Calculated properties

HSE06@PBE gives the (110) surface of zinc-blende ZnSe (space group F-43m) (15.9 Å film) a theoretical smallest valence-to-conduction band gap at the same k-point of 2.644 eV. In the lab, bulk ZnSe (cubic, F-43m) shows a band gap of 2.6 eV.

HSE06@PBE gives the (11-20) surface of In2GaAlN4 (space group P3m1) (8.4 Å film) a theoretical smallest valence-to-conduction band gap at the same k-point of 1.650 eV.

DFT (PBEsol) gives a (100)-oriented surface of ordered Zr0.5Ti0.5O2 (space group No. 12) (t_film = 12.1 Å) a theoretical smallest valence-to-conduction band gap at the same k-point of 3.132 eV. Experimentally, bulk Zr0.5Ti0.5O2 (alloy, Pbcn) has a band gap of 3.65 eV (diffuse reflectance at room temperature).

r2SCAN0 gives a (010)-oriented surface of Na2LiRh3O6 (space group No. 12) (t_film = 14.1 Å) (remark: doubtful: the step to a band edge, which was taken from another method's bands, may not hold here) a theoretical smallest valence-to-conduction band gap at the same k-point of 2.245 eV.